First-principles data

## Ni in R-3m
MS-B86bl results
magnetization M: 0.70 μ_B/atom
lab value: Ni (fcc, Fm-3m): saturation moment per atom = 0.606 μB (0 K)

## Pb2Pd2Nd in I4/mmm, #139
PET-OMat-S (machine-learned potential) results
remark: not the ground state
volume: 25.0 Å³ per atom

## C2N2Te3 in Pnma, +1.2% biaxial strain in the (100) plane
r²SCAN+rVV10 results
calculated bandgap energy: 1.72 eV

## Rh5Hf in Cmmm, #65, (001) in-plane biaxial strain of -1%
DFT-r2SCAN results
maximum distance from Hf to its first-shell neighbors: 2.790 angstrom
out-of-plane strain normal to (001): 1.025 %

## Ga5IrU in P4/mmm, #123, uniaxially strained by +1% along [100]
DFT-r2SCAN results
DOS within ~0.2 eV of EF: 0.424 states/eV per atom
strain energy per atom: 1.173 meV/atom
tension-positive uniaxial stress: 2.095 GPa

## AcKCl4 in R-3m, #166
DFT-HSE06 results
volume: 32.3 Å³ per atom

## Ni4PtPdB2 in Amm2, #38, (001) in-plane biaxial strain of +0.8%
DFT-r2SCAN results
DOS within ~0.2 eV of EF: 0.629 states/eV per atom
strain energy per atom: 1.176 meV/atom
mean in-plane stress (negative in compression): 2.255 GPa

## ScAu6Bi in P4/mmm, on the lattice of ScPd6Bi
AM05 results
DOS within ~0.2 eV of EF: 0.514 states/eV per atom

## W3NbS4Se4 in P-6m2, #187, (0001) in-plane biaxial strain of -2%
r²SCAN+D3(BJ) results
unit-cell edge length a: 3.202 angstrom
cell parameter along the c axis: 25.49 angstrom
ρ_calc: 7.986 g cm⁻³
mean nearest-neighbor separation: 2.461 angstrom
shortest Nb–X distance (X in the first shell): 2.549 angstrom
maximum distance from Nb to its first-shell neighbors: 2.549 angstrom

## Nb3VSe10 in Pm, +2% biaxial strain in the (001) plane
HSE03 results
calculated direct band gap: 0.341 eV

## 2H-tungsten(IV) selenide, under +3.38% shear between [11-20] and [1-100]
RS-DDH results
calculated bandgap energy: 1.39 eV
lab value: unstrained WSe2 (2H, P63/mmc): band gap = 1.3 eV (time-resolved ARPES)

## Cu2Sb-type manganese aluminum germanide in P4/nmm, #129, (001) in-plane biaxial strain of -2.25%
DFT-r2SCAN results
magnetization M: 0.72 μ_B/atom
lab value: unstrained MnAlGe (Cu2Sb type, P4/nmm): saturation moment per atom = 0.567 μB (spontaneous moment)